DFT results

Compound & Symmetry & Functional & Remark & Volume [Å³ per atom] & experimental value \\
\hline
CoGa$_2$HfIr$_2$Ti$_2$ & P$\bar{4}$m2, #115 & PBEsol & - & 15 & - \\
Fe$_2$NiPdPt$_2$ & Cm, #8 & PBEsol & - & 13 & - \\
Ag$_2$La$_3$SrZn$_2$ & Cm, #8 & HSE06 & - & 29 & - \\
Ti3Pt2NiGe3 & Imm2 & HSE06 & - & 17 & - \\
As$_8$Cd$_4$Ge$_3$Sn & C2, #5 & r2SCAN & - & 26 & - \\
Al$_3$As$_3$BiGa & R3m, #160 & r2SCAN+D3(BJ) & - & 25 & - \\
Cd$_2$Pb$_4$Se$_5$Te & C2, #5 & PET-MAD-S 1.6 (machine-learned potential) & - & 28 & - \\
Ba$_4$Br$_5$P & Immm, #71 & r2SCAN & - & 40 & - \\
Ag2SnSe3 & Fdd2 & MACE-MPA-0 (machine-learned potential) & - & 29 & - \\
AlCTaZr & P6$_3$mc, #186 & r2SCAN & - & 16 & - \\
Ge$_3$Y$_2$ & C2/m, #12 & r2SCAN & - & 22 & - \\
In2TiF6 & C2/m & r2SCAN & doubtful: it relaxed to a cell whose proportions differ from the given one's by over 8% & 18 & - \\
marcasite-type nickel diselenide & - & r2SCAN & - & 18 & NiSe2 (Pa-3): volume 17.65 Å³/atom (diffraction) \\
AsBaO$_6$Sb & P312, #149 & PBEsol & - & 15 & - \\
Br$_4$I$_2$KRbTe & Cm, #8 & PET-OMAD-S+D3(BJ) (machine-learned potential) & - & 34 & - \\
CsRb3Hg4 & P1 & HSE06 & - & 48 & - \\
Al$_5$GaSr & P4mm, #99 & PBEsol & - & 21 & - \\
ruthenium monosulfide (RuS) & P4/nmm, #129 & rVV10 & - & 19 & - \\
F$_6$PdTl$_2$ & Fm$\bar{3}$m, #225 & PBEsol & - & 17 & - \\
BiO$_3$Y & R$\bar{3}$, #148 & MS1 & - & 16 & - \\
B$_8$FeMn$_7$ & Cm, #8 & PBEsol & - & 8 & - \\
Ag$_2$GeK$_2$Se$_4$ & Fddd, #70 & r2SCAN & - & 28 & - \\
AgAu$_7$CuSn$_2$ & Cm, #8 & HSEsol & - & 18 & - \\
Cd$_3$S$_4$Se$_2$Zn$_3$ & Cm, #8 & r2SCAN & - & 23 & - \\
Sn$_2$YZn$_2$ & Cmcm, #63 & PET-OMat-S (machine-learned potential) & - & 22 & - \\
CLa$_6$Sb$_2$ & Fm$\bar{3}$m, #225 & MACE-MPA-0 (machine-learned potential) & - & 28 & - \\
Bi$_3$Hf$_4$SbTi$_8$ & Cm, #8 & PBEsol & - & 20 & - \\
TiV$_5$ & C2/m, #12 & r2SCAN & - & 14 & - \\
ordered Ba$_{0.5}$Sr$_{0.5}$Te & P4/mmm, #123 & MACE-MPA-0 (machine-learned potential) & - & 41 & - \\
AlGa3S4F4 & P3m1 & HSE06+D3 & - & 19 & - \\
AlAu$_8$ & I4/mmm, #139 & r2SCAN & - & 17 & - \\
HfNSnZn & Cmcm, #63 & HSE06 & - & 19 & - \\